First-principles data

When the Ni-Ru compound Ni₈Ru (space group No. 139) is calculated with r2SCAN+rVV10, the highest magnetic moment on any atom is 1.52 μB, the volume magnetization μ0M is 0.92 T, the spin polarization ratio at the Fermi energy (absolute value) is 53 % and the energy gain of the FM state over the most stable alternative spin configuration is 78 meV per magnetic atom.
When the Hf-Ru compound HfRu (space group No. 227) is calculated with r²SCAN, the highest magnetic moment on any atom is 0.94 μB, the volume magnetization μ0M is 0.23 T, the spin polarization ratio at the Fermi energy (absolute value) is 22 % and the energy gain of the FM state over the most stable alternative spin configuration is 48 meV per magnetic atom.
When FeIr6Ga5 (space group Immm) is calculated with r²SCAN, the highest magnetic moment on any atom is 3.37 μB, the volume magnetization μ0M is 0.32 T, the spin polarization ratio at the Fermi energy (absolute value) is 38 % and the energy gain of the FM state over the most stable alternative spin configuration is 20 meV per magnetic atom.
When Ba₃BiRuIrO₉ (space group No. 9) is calculated with r²SCAN, the highest magnetic moment on any atom is 1.16 μB, the volume magnetization μ0M is 0.00 T and the energy gain of the FM state over the most stable alternative spin configuration is -10 meV per magnetic atom.
We ran r²SCAN on the Rh-Ta-Ga compound Rh₂TaGa (space group No. 225) (remark: the magnetic order is undecided) and found that its highest magnetic moment on any atom is 0.24 μB, its volume magnetization μ0M is 0.12 T, its spin polarization ratio at the Fermi energy (absolute value) is 10 % and its energy gain of the FM state over the most stable alternative spin configuration is 2 meV per magnetic atom.
We ran r2SCAN+rVV10 on Ba4As3 (space group I-43d) and found that its highest magnetic moment on any atom is 0.08 μB, its volume magnetization μ0M is 0.02 T and its spin polarization ratio at the Fermi energy (absolute value) is 20 %.
When the neodymium manganese palladium oxide Nd₂MnPdO₆ (space group No. 14) is calculated with r2SCAN+U (remark: 4f moments left out), the highest magnetic moment on any atom is 3.76 μB, the volume magnetization μ0M is 0.00 T and the energy gain of the FM state over the most stable alternative spin configuration is -53 meV per magnetic atom.
When double perovskite barium nickel tungstate is calculated with r2SCAN+U, the highest magnetic moment on any atom is 1.73 μB, the volume magnetization μ0M is 0.00 T and the energy gain of the FM state over the most stable alternative spin configuration is -12 meV per magnetic atom. In experiments on Ba2NiWO6 (Fm-3m), the ordered moment is 2.3 μB (perovskite, for Ni, neutron diffraction).
When VMo2O6 (space group P42/mnm) is calculated with r²SCAN, the highest magnetic moment on any atom is 1.14 μB, the volume magnetization μ0M is 0.00 T and the energy gain of the FM state over the most stable alternative spin configuration is -21 meV per magnetic atom.
When calcite-type chromium(III) borate is calculated with r²SCAN, the highest magnetic moment on any atom is 2.44 μB, the volume magnetization μ0M is 0.00 T and the energy gain of the FM state over the most stable alternative spin configuration is -3 meV per magnetic atom.
We ran r²SCAN on MoSi2-type FeAl2 (space group I4/mmm) and found that its highest magnetic moment on any atom is 0.91 μB, its volume magnetization μ0M is 0.00 T, its spin polarization ratio at the Fermi energy (absolute value) is 0.00 % and its energy gain of the FM state over the most stable alternative spin configuration is -18 meV per magnetic atom.
We ran r2SCAN+U on NiVF6 (space group R-3) and found that its highest magnetic moment on any atom is 1.75 μB, its volume magnetization μ0M is 0.00 T and its energy gain of the FM state over the most stable alternative spin configuration is -8 meV per magnetic atom.
When V3MoO6 (space group R3) is calculated with r²SCAN, the highest magnetic moment on any atom is 1.49 μB and the volume magnetization μ0M is 0.00 T.
When the manganese cobalt silicide MnCo₃Si₄ (space group No. 146) is calculated with r²SCAN, the highest magnetic moment on any atom is 0.60 μB, the volume magnetization μ0M is 0.27 T and the energy gain of the FM state over the most stable alternative spin configuration is 27 meV per magnetic atom.
When the Mn-Ga compound MnGa₃ (space group No. 136) is calculated with r²SCAN, the highest magnetic moment on any atom is 2.08 μB, the volume magnetization μ0M is 0.00 T, the spin polarization ratio at the Fermi energy (absolute value) is 0.00 % and the energy gain of the FM state over the most stable alternative spin configuration is -39 meV per magnetic atom.
When the vanadium selenide V₂Se₃ (space group No. 12) is calculated with r2SCAN+rVV10, the highest magnetic moment on any atom is 1.28 μB and the volume magnetization μ0M is 0.00 T.
We ran r2SCAN+U on the thallium gadolinium tungsten oxide TlGdW₂O₈ (space group No. 15) (remark: the magnetic order is undecided) and found that its highest magnetic moment on any atom is 6.87 μB, its volume magnetization μ0M is 0.00 T and its energy gain of the FM state over the most stable alternative spin configuration is 0.0 meV per magnetic atom.
When the lithium chromium vanadium oxide Li₃CrV₄O₈ (space group No. 12) is calculated with r2SCAN+U (remark: the magnetic order is undecided), the highest magnetic moment on any atom is 2.41 μB and the volume magnetization μ0M is 0.00 T.
When Mn4Co3 (space group R-3) is calculated with r²SCAN, the highest magnetic moment on any atom is 3.44 μB, the volume magnetization μ0M is 1.83 T, the spin polarization ratio at the Fermi energy (absolute value) is 85 % and the energy gain of the FM state over the most stable alternative spin configuration is -116 meV per magnetic atom.
We ran r2SCAN+U on the manganese fluoride Mn₇F₁₆ (space group No. 148) and found that its highest magnetic moment on any atom is 4.16 μB, its volume magnetization μ0M is 0.00 T and its energy gain of the FM state over the most stable alternative spin configuration is -3 meV per magnetic atom.
When the Ti-W compound TiW₄ (space group No. 12) is calculated with r²SCAN (remark: the magnetic order is undecided), the highest magnetic moment on any atom is 0.20 μB, the volume magnetization μ0M is 0.00 T, the spin polarization ratio at the Fermi energy (absolute value) is 0.00 % and the energy gain of the FM state over the most stable alternative spin configuration is -3 meV per magnetic atom.
When the nickel manganese iridium oxide Ni₂MnIrO₈ (space group No. 65) is calculated with r²SCAN, the highest magnetic moment on any atom is 2.51 μB, the volume magnetization μ0M is 0.41 T, the spin polarization ratio at the Fermi energy (absolute value) is 44 % and the energy gain of the FM state over the most stable alternative spin configuration is 6 meV per magnetic atom.
We ran r²SCAN on the Dy-Ni-Ga compound Dy₂Ni₃Ga₅ (space group No. 72) (remark: 4f moments left out; the magnetic order is undecided) and found that its highest magnetic moment on any atom is 0.24 μB, its volume magnetization μ0M is 0.00 T, its spin polarization ratio at the Fermi energy (absolute value) is 0.00 % and its energy gain of the FM state over the most stable alternative spin configuration is -1 meV per magnetic atom.
We ran r2SCAN+U on Mn2FeSbO6 (space group P21/c) and found that its highest magnetic moment on any atom is 4.20 μB, its volume magnetization μ0M is 0.00 T and its energy gain of the FM state over the most stable alternative spin configuration is -39 meV per magnetic atom. Experimentally, Mn2FeSbO6 (ilmenite-type, Fe/Sb disordered, R-3) has a saturation moment per atom of 0.435 μB (ceramic, 10 K, SQUID magnetometry).
We ran r2SCAN+U on the silver copper ruthenium oxide Ag₂CuRuO₄ (space group No. 10) and found that its highest magnetic moment on any atom is 1.12 μB, its volume magnetization μ0M is 0.00 T and its energy gain of the FM state over the most stable alternative spin configuration is -55 meV per magnetic atom.
We ran r2SCAN+rVV10 on Ba₅Sb₃O (space group No. 140) and found that its highest magnetic moment on any atom is 0.23 μB, its volume magnetization μ0M is 0.00 T and its energy gain of the FM state over the most stable alternative spin configuration is -6 meV per magnetic atom.
We ran HSE on Fe2Ti2O7 (space group C2/m) and found that its highest magnetic moment on any atom is 3.98 μB, its volume magnetization μ0M is 0.00 T and its energy gain of the FM state over the most stable alternative spin configuration is -42 meV per magnetic atom.
We ran r²SCAN on the Mg-Ti-Co compound MgTi₄Co₅ (space group No. 166) and found that its highest magnetic moment on any atom is 1.34 μB, its volume magnetization μ0M is 0.27 T, its spin polarization ratio at the Fermi energy (absolute value) is 91 % and its energy gain of the FM state over the most stable alternative spin configuration is 57 meV per magnetic atom.
When the yttrium copper oxide Y₂Cu₂O₅ (space group No. 62) is calculated with r2SCAN+U, the highest magnetic moment on any atom is 0.62 μB, the volume magnetization μ0M is 0.00 T and the energy gain of the FM state over the most stable alternative spin configuration is -42 meV per magnetic atom.
When ZrTi4N2 (space group R-3m) is calculated with r2SCAN+D4 (remark: the magnetic order is undecided), the highest magnetic moment on any atom is 0.21 μB, the volume magnetization μ0M is 0.08 T, the spin polarization ratio at the Fermi energy (absolute value) is 14 % and the energy gain of the FM state over the most stable alternative spin configuration is 0.0 meV per magnetic atom.
When the Mn-Co compound MnCo (space group No. 221) is calculated with r²SCAN, the highest magnetic moment on any atom is 3.02 μB, the volume magnetization μ0M is 2.05 T, the spin polarization ratio at the Fermi energy (absolute value) is 85 % and the energy gain of the FM state over the most stable alternative spin configuration is 48 meV per magnetic atom.
We ran r2SCAN+rVV10 on the Ta-Co-Ga compound TaCo₃Ga₂ (space group No. 164) and found that its highest magnetic moment on any atom is 0.90 μB, its volume magnetization μ0M is 0.32 T, its spin polarization ratio at the Fermi energy (absolute value) is 53 % and its energy gain of the FM state over the most stable alternative spin configuration is 51 meV per magnetic atom.